Simulation summary

1. trigonal CdSiAs₂ (space group P3m1, no. 156): PET-MAD-S 1.6 (machine-learned potential) shear modulus (VRH average) 22.71 GPa, E_VRH 60.30 GPa, second-order elastic constant C11 82.91 GPa, second-order elastic constant C12 46.73 GPa, second-order elastic constant C13 36.78 GPa, second-order elastic constant C33 123.1 GPa
2. LiF: GGA-PBEsol shear modulus (VRH average) 53.85 GPa, E_VRH 130.2 GPa, second-order elastic constant C11 132.9 GPa, second-order elastic constant C12 45.44 GPa, second-order elastic constant C44 61.88 GPa [measured: shear modulus 51.5 GPa (treated as isotropic solid), Young's modulus 116 GPa (cubic, 293 K, polycrystal average from single-crystal data), C11 119 GPa (NaCl type, single crystal), C12 42.6 GPa (single crystal, 293 K, ultrasonic), C44 65 GPa (rocksalt, low-temperature limit)]
3. wurtzite AlAs: RPBE+D3 shear modulus (VRH average) 39.37 GPa, E_VRH 99.75 GPa, second-order elastic constant C11 128.5 GPa, second-order elastic constant C12 49.00 GPa, second-order elastic constant C13 33.30 GPa [measured: AlAs (F-43m): shear modulus 42.4 GPa, Young's modulus 116 GPa]
4. orthorhombic HfZr₃O₈ (space group Pmm2, no. 25): GGA-PBE shear modulus (VRH average) 43.01 GPa, E_VRH 118.8 GPa
5. orthorhombic Mg₆AgSb (space group Amm2, no. 38): PET-OMat-S (machine-learned potential) shear modulus (VRH average) 10.11 GPa, E_VRH 27.75 GPa, ν_H 0.373, aggregate compressional wave velocity V_P 3.774 km/s, transverse acoustic velocity v_T in polycrystalline form 1.699 km/s, θ_D^el 202.8 K
6. B2 WMo (space group Pm-3m, no. 221): PET-OMat-S (machine-learned potential) shear modulus (VRH average) 133.7 GPa, E_VRH 344.6 GPa, second-order elastic constant C11 474.5 GPa, second-order elastic constant C12 171.6 GPa, second-order elastic constant C44 122.9 GPa, ν_H 0.289
7. monoclinic HfZrCl₈ (space group P2, no. 3): SevenNet-0+D3(BJ) (machine-learned potential) shear modulus (VRH average) 6.18 GPa, E_VRH 15.69 GPa, ν_H 0.270
8. hexagonal SnGe (space group P6₃/mmc, no. 194): GFN1-xTB (tight binding) (remark: doubtful: it relaxed to a cell whose proportions differ from the given one's by over 8%) shear modulus (VRH average) 30.38 GPa, E_VRH 82.61 GPa, total energy with respect to the P-3m1 structure -239.8 meV atom⁻¹, ν_H 0.360, aggregate compressional wave velocity V_P 4.315 km/s, transverse acoustic velocity v_T in polycrystalline form 2.020 km/s
9. GeTi2O6 (space group C2): SevenNet-l3i5 (machine-learned potential) shear modulus (VRH average) 16.25 GPa, E_VRH 36.05 GPa, ν_H 0.109, aggregate compressional wave velocity V_P 3.742 km/s, transverse acoustic velocity v_T in polycrystalline form 2.479 km/s, θ_D^el 305.6 K
10. rock-salt SnSe (space group Fm-3m): SevenNet-l3i5 (machine-learned potential) shear modulus (VRH average) 21.36 GPa, E_VRH 55.79 GPa, second-order elastic constant C11 109.8 GPa, second-order elastic constant C12 17.07 GPa, second-order elastic constant C44 11.96 GPa, ν_H 0.306 [measured: SnSe (α, Pnma): shear modulus 16 GPa, Young's modulus 39 GPa, Poisson's ratio 0.22]
11. tetragonal Hf₂Rh (space group I4/mcm, no. 140): PET-MAD-S 1.6 (machine-learned potential) shear modulus (VRH average) 28.22 GPa, E_VRH 78.98 GPa, second-order elastic constant C11 184.8 GPa, second-order elastic constant C12 131.8 GPa, second-order elastic constant C13 83.93 GPa, second-order elastic constant C33 207.1 GPa
12. CdS (space group P3221), on the lattice of HgS: rev-vdW-DF2 shear modulus (VRH average) 21.00 GPa, E_VRH 54.96 GPa, second-order elastic constant C11 70.91 GPa, second-order elastic constant C12 29.44 GPa, second-order elastic constant C13 37.24 GPa, second-order elastic constant C33 85.05 GPa [measured: unstrained CdS (P63mc): Young's modulus 45 GPa; unstrained CdS (hexagonal, P63mc): shear modulus 15 GPa (293 K, polycrystal average from single-crystal data)]
13. Ba3ZrHf2O9 (space group Cmmm): MACE-MPA-0+D3(BJ) (machine-learned potential) shear modulus (VRH average) 96.86 GPa, E_VRH 242.3 GPa, ν_H 0.251, aggregate compressional wave velocity V_P 6.231 km/s, transverse acoustic velocity v_T in polycrystalline form 3.593 km/s, θ_D^el 483.6 K
14. orthorhombic MoFeNi₂ (space group Pmmm, no. 47): MACE-MPA-0 (machine-learned potential) shear modulus (VRH average) 85.97 GPa, E_VRH 224.7 GPa, highest zone-center phonon frequency of the computed cell 237.0 cm^-1, ν_H 0.307, aggregate compressional wave velocity V_P 5.824 km/s, transverse acoustic velocity v_T in polycrystalline form 3.076 km/s
15. tetragonal NbP (space group I4₁md, no. 109): rev-vdW-DF2 shear modulus (VRH average) 110.1 GPa, E_VRH 276.8 GPa, second-order elastic constant C11 330.9 GPa, second-order elastic constant C12 150.3 GPa, second-order elastic constant C13 123.6 GPa, second-order elastic constant C33 269.0 GPa [measured: C11 350 GPa (tetragonal non-centrosymmetric, single crystal, 77 K, ultrasound pulse-echo), C33 280 GPa (tetragonal, 1.8 K, ultrasound pulse-echo with density)]
16. rhombohedral Mn₂Fe₅ (space group R-3m, no. 166): MEAM (force field) shear modulus (VRH average) 41.06 GPa, E_VRH 113.5 GPa, second-order elastic constant C11 240.6 GPa, second-order elastic constant C12 131.0 GPa, second-order elastic constant C13 110.7 GPa, second-order elastic constant C33 259.2 GPa
17. CdGa2S4 (space group Fd-3m): PET-OMat-S (machine-learned potential) shear modulus (VRH average) 25.73 GPa, E_VRH 68.78 GPa, second-order elastic constant C11 81.73 GPa, second-order elastic constant C12 64.40 GPa, second-order elastic constant C44 51.20 GPa, ν_H 0.337
18. WMo3S6Te2 (space group Imm2): PET-OMAD-S+D3(BJ) (machine-learned potential) shear modulus (VRH average) 46.10 GPa, E_VRH 114.1 GPa, ν_H 0.238
19. CdMg3O4 (space group P3m1): PET-OMat-S (machine-learned potential) shear modulus (VRH average) 39.74 GPa, E_VRH 105.9 GPa, second-order elastic constant C11 157.1 GPa, second-order elastic constant C12 76.29 GPa, second-order elastic constant C13 79.77 GPa, second-order elastic constant C33 163.3 GPa
20. cubic PbSi (space group F-43m, no. 216): MS2 shear modulus (VRH average) 26.51 GPa, E_VRH 67.25 GPa, second-order elastic constant C11 73.83 GPa, second-order elastic constant C12 35.67 GPa, second-order elastic constant C44 33.04 GPa
21. inverse perovskite Ca₃PbO: vdW-DF-cx shear modulus (VRH average) 49.94 GPa, E_VRH 116.3 GPa, second-order elastic constant C11 115.8 GPa, second-order elastic constant C12 28.85 GPa, second-order elastic constant C44 54.77 GPa, ν_H 0.165
22. Ta3Co3Ge2Si (space group P-6): PET-OMat-S (machine-learned potential) shear modulus (VRH average) 85.82 GPa, E_VRH 225.8 GPa, second-order elastic constant C11 301.9 GPa, second-order elastic constant C12 138.8 GPa, second-order elastic constant C13 170.6 GPa, second-order elastic constant C33 274.6 GPa
23. CsCl-type RuAl: PET-OMat-S (machine-learned potential) shear modulus (VRH average) 95.82 GPa, E_VRH 247.0 GPa, second-order elastic constant C11 282.0 GPa, second-order elastic constant C12 151.3 GPa, second-order elastic constant C44 123.9 GPa, ν_H 0.289 [measured: shear modulus 106 GPa (polycrystal, experimental column of Table 8), Young's modulus 267 GPa, Poisson's ratio 0.28 (polycrystal, experimental column of Table 8)]
24. alpha-Ti: spline MEAM (force field) shear modulus (VRH average) 47.98 GPa, E_VRH 126.1 GPa, second-order elastic constant C11 175.6 GPa, second-order elastic constant C12 97.03 GPa, second-order elastic constant C13 74.27 GPa, second-order elastic constant C33 176.1 GPa [measured: shear modulus 45.6 GPa (α (hcp), 293 K), Young's modulus 103 GPa (298 K, wire), C11 162.4 GPa (single crystal), C12 92 GPa (α, hexagonal close-packed, single crystal, 298 K, adiabatic), C13 69 GPa (hcp), C33 180.7 GPa (hcp, single crystal, 298 K)]
25. cubic MgCdGa₄O₈ (space group F-43m, no. 216): GGA-PBEsol shear modulus (VRH average) 64.52 GPa, E_VRH 172.2 GPa, second-order elastic constant C11 222.8 GPa, second-order elastic constant C12 149.2 GPa, second-order elastic constant C44 93.94 GPa
26. orthorhombic TaMnZn (space group Ama2, no. 40): PET-OMat-S (machine-learned potential) shear modulus (VRH average) 68.25 GPa, E_VRH 180.6 GPa
27. orthorhombic HfWSi₄ (space group F222, no. 22): MACE-MPA-0 (machine-learned potential) shear modulus (VRH average) 111.3 GPa, E_VRH 278.6 GPa
28. orthorhombic NbMo (space group Cmmm, no. 65): MACE-MPA-0 (machine-learned potential) shear modulus (VRH average) 75.90 GPa, E_VRH 206.8 GPa, ν_H 0.362, aggregate compressional wave velocity V_P 6.135 km/s, transverse acoustic velocity v_T in polycrystalline form 2.850 km/s, θ_D^el 373.3 K [measured: Nb0.5Mo0.5 (alloy, bcc, Im-3m): Debye temperature 380 K (calorimetric)]
29. InN: LDA (remark: doubtful) shear modulus (VRH average) 55.85 GPa, E_VRH 148.4 GPa, second-order elastic constant C11 225.9 GPa, second-order elastic constant C12 114.7 GPa, second-order elastic constant C13 94.83 GPa, second-order elastic constant C33 239.2 GPa [measured: C12 104 GPa (wurtzite, 300 K); InN (P63mc): C11 225 GPa (film, grazing-incidence inelastic x-ray scattering), C13 108 GPa (film, grazing-incidence inelastic x-ray scattering), C33 265 GPa (film, grazing-incidence inelastic x-ray scattering)]
30. monoclinic SnGeSe₂ (space group Pm, no. 6): GGA-PBEsol (remark: doubtful) shear modulus (VRH average) 23.06 GPa, E_VRH 59.32 GPa, ν_H 0.286, aggregate compressional wave velocity V_P 3.614 km/s, transverse acoustic velocity v_T in polycrystalline form 1.978 km/s, θ_D^el 225.8 K
31. cubic Ba₂BiNbO₆ (space group Fm-3m, no. 225): MACE-MPA-0 (machine-learned potential) shear modulus (VRH average) 43.77 GPa, E_VRH 118.2 GPa, second-order elastic constant C11 236.2 GPa, second-order elastic constant C12 78.48 GPa, second-order elastic constant C44 28.87 GPa, ν_H 0.350
32. rock-salt SnS (space group Fm-3m, no. 225): PET-OMAD-S (machine-learned potential) shear modulus (VRH average) 25.06 GPa, E_VRH 66.22 GPa, second-order elastic constant C11 149.6 GPa, second-order elastic constant C12 17.88 GPa, second-order elastic constant C44 11.35 GPa, ν_H 0.321 [measured: SnS (Pnma): shear modulus 23.1 GPa (at room temperature, from the speeds of sound, on a sintered polycrystal), Young's modulus 39.6 GPa (ultrasonic pulse echo), Poisson's ratio 0.37 (ultrasonic pulse echo)]